Computed values

crystal, symmetry, case, functional, remark, result, lab value
A-gadolinium sesquioxide, -, -, DFT-PBE, -, calculated E_gap 2.94 eV, "Gd2O3 (cubic, Ia-3): band gap = 5.4 eV"
Cu2Sb-type MnAlGe, P4/nmm, "(100) surface, 9.6 Å film", DFT (LDA), -, electronic density of states near the Fermi level (within about 0.2 eV) 0.557 states/eV per atom; spin polarisation in the vicinity of the Fermi level -11.96 %; maximum site-projected spin moment 3.013 μ_B, -
ScInGaAlS₆, "R3, no. 146", "Mg-on-Ga substitution (Mg(Ga)), substituted fraction x = 1/4", DFT-PBE, -, unit-cell edge length a 6.352 Å; lattice parameter c 17.38 Å; average distance from the impurity site to the 6 nearest atoms 2.557 Å; per-atom volume change ΔV/V0 0.620 %, -
Al₂Rh, "P4/mmm, no. 123", -, WC, -, electronic density of states near the Fermi level (within about 0.4 eV) 0.385 states/eV per atom, -
Pt₂S₂SeTe, "P3m1, no. 156", "Sb-on-Se substitution (Sb(Se)), substituted fraction x = 1/4", PET-OMAD-S (machine-learned potential), doubtful: it includes the strain energy of another functional's geometry, ΔE_sub -0.07 eV, -
ScAlGa₂N₄, "R3m, no. 160", "neutral vacant Ga site (Va(Ga)) (site 2 of 2), biaxial ε∥ = +0.8% on (0001), 32 atoms/cell", DFT-PBE, -, average outward movement of the atoms coordinating the defect site 0.112 Å; displacement d_max of the most displaced host atom 0.122 Å, -
TaMo, "Cmmm, no. 65", -, DFT-PBEsol, -, unit-cell edge length a 3.195 Å; b 4.602 Å; lattice parameter c 4.436 Å; density 14.10 g/cm3; mean nearest-neighbor separation 2.734 Å; shortest interatomic distance 2.734 Å, -
CaSiGe, "R3m, no. 160", -, DFT-PBEsol, -, min. optical phonon freq. at Γ (imag. as negative) 150.0 1/cm, -
ZrPtGe₂(100), "Pmn2₁, no. 31", 8.2-Å-thick slab, DFT-PBE, -, electronic density of states near the Fermi level (within about 0.2 eV) 0.523 states/eV per atom, -
Sc₅Si₃, "P6₃/mcm, no. 193", -, TPSS, -, electronic density of states near the Fermi level (within about 0.4 eV) 0.667 states/eV per atom, -
CdBiS₂Br, "C2/m, no. 12", -, PET-MAD-S 1.6 (machine-learned potential), -, heat of formation -0.78 eV atom⁻¹, -
wurtzite GaP, P63mc, "(10-10) surface, 16.6 Å film", PBEsol+SOC, -, calculated Eg (direct) 1.417 eV, "GaP (wurtzite, P63mc): band gap = 2.13 eV (nanostructure, 4 K)"
Ca₂TiSnO₆, "P4/mmm, no. 123", -, DFT-PBEsol, -, mean atomic volume 12.2 Å3/atom, -
Y₂GaInN₄, "R-3m, no. 166", "neutral Y self-interstitial (Yᵢ), vs. pure elements, 32 atoms/cell", DFT-PBEsol, -, formation energy E_f 1.07 eV, -
rock salt zirconium(III) nitride(001), "Fm-3m, no. 225", 18.2-Å-thick slab, DFT-PBEsol, -, mean nearest-neighbor separation 2.243 Å; film thickness (nucleus to nucleus) 16.07 Å; shortest interatomic distance 2.152 Å, -
ReTaS2Te2, Imm2, "neutral S on the Re site, 24-atom cell, from the pure elements", DFT-PBEsol, -, formation energy E_f 2.10 eV, -